DFT results

formula, symmetry, system, expt., functional, volume [Å³ per atom]
Zr2BAs, "Cmcm, no. 63", -, -, r²SCAN+SOC, 17
Hf4S, "Pm-3m, no. 221", -, -, DFT-r2SCAN, 22
Al5Ga2P7, "R3m, no. 160", uniaxial [11-20] strain of +2%, -, SevenNet-l3i5+D3(BJ) (machine-learned potential), 20
PtCo4V2GeSi4, "I4mm, no. 107", P = 10 GPa, -, DFT-PBEsol, 11
Si5CSn4, "R3m, no. 160", P = 6 GPa, -, DFT-PBEsol, 22
AgNb5, "Cmmm, no. 65", uniaxial [001] strain of +1.6%, -, DFT-r2SCAN, 18
NaGdS2, "R-3m, no. 166", -, "volume = 23.16 Å³/atom (293 K, diffraction)", DFT-r2SCAN, 23
Ge4Si5C3, "P3m1, no. 156", -, -, MACE-MPA-0 (machine-learned potential), 16
Hg2SnZn3S6, "P1, no. 1", -, -, PET-OMAD-S (machine-learned potential), 23
ZrAu3, Pmmn, -3% biaxial strain in the (010) plane, -, DFT-PBEsol, 18
SnCa6SiO2, "P4/mmm, no. 123", P4/mmm atomic arrangement with 67% mixed pairs, -, DFT-r2SCAN, 22
PtFr2F5, "P4/mmm, no. 123", -, -, PET-MAD-S 1.6 (machine-learned potential), 22